Crystal; Symmetry; System; Functional; Result; measured
ordered Na0.5Li0.5O; P6_3/mmc; -; optB86b-vdW; calculated energy gap 2.27 eV; -
CdHgZnS3; P3m1; -; PBEsol; "hole effective mass (harmonic mean over directions) 0.196 m_0; G_VRH 20.02 GPa; E_VRH 54.45 GPa; elastic stiffness c11 92.67 GPa; elastic stiffness c12 47.54 GPa"; -
LaFeSi; P4/nmm; -1% uniaxial strain along [110]; r2SCAN; average volume per atom 20.0 Å^3/atom; -
ReVS4; P-6m2; -; PBE+D3(BJ); "crystal density 6.251 g/cm³; ⟨dNN⟩ 2.362 Å; lattice parameter a 3.133 Å; length of lattice vector c 11.42 Å; average distance from the Re site to its 6 nearest neighbors 2.394 Å"; -
TaNbN2; P4/mmm; -; PBEsol; formation energy -1.13 eV per atom; -
Pb3ZrTi2O9; P4mm; +0.8% uniaxial strain along [001]; PBE0; calculated energy gap 3.88 eV; -
rock-salt ZnO; Fm-3m; -0.5% biaxial strain in the (001) plane; PBE; average volume per atom 10.0 Å^3/atom; unstrained ZnO (P63mc): volume = 11.90 Å³/atom (298 K, diffraction)
MgSiN2 (magnesium silicon nitride); P3m1; -; PBE; "lattice parameter a 3.109 Å; length of lattice vector c 5.305 Å; crystal density 3.008 g/cm³; ⟨dNN⟩ 1.793 Å; minimum distance from Si to its nearest neighbors 1.646 Å; longest Si–neighbour distance in the first coordination sphere 1.646 Å"; MgSiN2 (Pna21): density = 3140 kg/m³, or 3.14 g/cm³ (ceramic, 300 K)